First-principles data

formula, symmetry, theory, computed band gap Eg [eV], observed
PaNpO2F6, R-3, r2SCAN meta-GGA, 1.47, -
NbSeCl, P63mc, HSE06 hybrid DFT, 1.49, -
Rb2CrO3, C2/c, HSE06 hybrid DFT, 3.50, -
NaTaWO6, Imma, HSE06 hybrid DFT, 4.31, -
Ca3Al6(BO3)8, R3, DD-r2SCANH, 9.39, -
CsTlOF2, Cmcm, HSE06 hybrid DFT, 4.27, -
SOCl2, P21/c, r2SCAN+D4, 3.87, -
BaSrCrRuO6, F-43m, r2SCAN meta-GGA, 0.75, -
CuBS3, Cc, HSE06 hybrid DFT, 1.14, -
TlAtF6, R-3, G0W0 with spin-orbit coupling, 5.54, -
GaIr3Se5, Pmn21, HSE06 hybrid DFT, 0.67, -
hexagonal LaBr3, -, HSE06 hybrid DFT, 4.63, band gap = 5.9 eV
SbTeI, C2/m, HSE06 hybrid DFT, 1.21, "SbTeI (phase not stated): optical gap = 1.28 eV (in the basal plane, E perpendicular to c)"
LiClO4·H2O, P1, r2SCAN+rVV10, 6.69, -
ThI2Br2, P4bm, HSE06 hybrid DFT, 2.67, -
LaAu3, P63/mmc, DFT (PBE), 0.00, -